1. lead metastannate (PbSnO3) (No. 227), under an applied pressure of 4 GPa: PET-MAD-S 1.6 (machine-learned potential) volume 14.6 Å³/atom [measured: PbSnO3 (Fd-3m) at ambient pressure: volume = 15.39 Å³/atom (diffraction)]
2. B2 Ta3 (No. 127), [100] axis strained uniaxially by +1%: MACE-MPA-0 (machine-learned potential) volume 12.8 Å³/atom
3. Au2 Ga1 Mg1 (No. 225), biaxially strained by +2.4% in the (001) plane: DFT-PBEsol volume 16.9 Å³/atom [measured: unstrained Au2 Ga1 Mg1 (P63/mmc): volume = 17.91 Å³/atom (297 K, diffraction)]
4. ordered GaTe0.5Se0.5 (No. 186): PET-MAD-S 1.6+D3(BJ) (machine-learned potential) volume 27.2 Å³/atom
5. Ge2 Hf1 Ta1 Zr2 (No. 99): LAK volume 19.6 Å³/atom
6. Cr1 Nb10 (No. 12): MACE-MPA-0 (machine-learned potential) volume 17.6 Å³/atom
7. Zr2Mo3WO16 (P1), +1% biaxial strain in the (001) plane: DFT-PBEsol volume 13.0 Å³/atom
8. Hg1 Pb4 Te5 (No. 139), biaxially strained by +2% in the (001) plane: PET-MAD-S 1.6 (machine-learned potential) volume 35.1 Å³/atom
9. ordered CuCNTe0.5Se0.5 (No. 156): SevenNet-l3i5 (machine-learned potential) volume 21.4 Å³/atom
10. Bi1 Ca2 O6 Ti1 (No. 146): MACE-MPA-0 (machine-learned potential) volume 13.9 Å³/atom
11. mercury telluride (HgTe) (No. 216), biaxially strained by -1% in the (110) plane: DFT-PBEsol volume 34.2 Å³/atom [measured: unstrained HgTe (F-43m): volume = 33.50 Å³/atom (diffraction)]
12. C4 Ti2 V1 Zr1 (No. 12), biaxially strained by -2.4% in the (001) plane: DFT-r2SCAN volume 10.2 Å³/atom
13. p-chloranil (C6Cl4O2), biaxially strained by +1.5% in the (001) plane: CHGNet 0.3.0+D3(BJ) (machine-learned potential) (remark: doubtful: it relaxed to a cell whose proportions differ from the given one's by over 8%) volume 16.2 Å³/atom [measured: unstrained C6Cl4O2 (P21/c): volume = 17.01 Å³/atom (100 K, diffraction)]
14. platinum monogermanide (PtGe) (No. 194): DFT-PBEsol volume 16.9 Å³/atom [measured: PtGe (Pnma): volume = 16.14 Å³/atom (diffraction)]
15. Br1 H2 I3 Y2 (No. 156), P3m1-ordered, unlike-pair fraction 20%: r2SCAN+D3(BJ) volume 25.5 Å³/atom
16. spinel cadmium chromium selenide: MACE-MPA-0 (machine-learned potential) volume 23.2 Å³/atom [measured: volume = 22.12 Å³/atom (diffraction)]